Computed values

According to LDA, fcc Ni has an atomic volume of 10.0 Å3/atom. In the lab, it shows a volume of 10.94 Å³/atom (293 K, diffraction). At the LDA level, ordered Mg₀.₅Hg₀.₅S (space group R3m, no. 160) shows an effective mass of electrons of 0.10 m_e. According to HSE06@PBE, MgAg2SiS4 (space group I-4) (+1.5% biaxial strain in the (001) plane) has a calculated Eg of 2.90 eV. According to PET-OMat-S (machine-learned potential), SnCdPCl (space group P3m1, no. 156) (remark: doubtful: it includes the strain energy of another functional's geometry) has a ΔHf of -0.20 eV per atom. At the GGA-PBEsol level, BaPb2As2O8 (space group P1) (-2% biaxial strain in the (010) plane) shows a longest Pb bond length in the first coordination shell of 2.955 Å and a lattice strain perpendicular to the (010) planes of 2.628 %. At the GGA-PBEsol level, niobium molybdenum carbide (NbMoC₂) (space group P4/mmm, no. 123) shows a bulk modulus of 338 GPa. According to vdW-DF-C09, cubic perovskite NbRbO₃ has a calculated Eg of 1.35 eV. According to PBE+rVV10L+U, silver iron fluoride (AgFeF₄) (space group Cmmm, no. 65) (-1.5% [100] uniaxial strain) has a magnetic moment per atom of 0.00 μ_B/atom. According to rev-vdW-DF2, Pb₂Si₄C₃Ge₃ (space group P3m1, no. 156) has an atomic volume of 18.2 Å3/atom. According to TPSS, AlB2-type ZrB₂ has a near-Fermi-level density of states (DOS, window half-width ≈ 0.2 eV) of 0.098 states/eV per atom. According to GGA-PBEsol, lead zirconium titanium oxide (Pb₃ZrTi₂O₉) (space group Cm, no. 8) (ε_biax = +1% in the (001) plane, all other strains zero) has an average distance from each atom to its closest neighbor of 2.015 Å, a shortest Zr–neighbor distance in the first coordination shell of 1.972 Å and a longest Zr bond length in the first coordination shell of 2.309 Å. According to BLYP, HfGeO4 (space group Cmmm) has an atomic volume of 11.6 Å3/atom. Measurements on HfGeO4 (I41/a) find a volume of 10.34 Å³/atom (diffraction).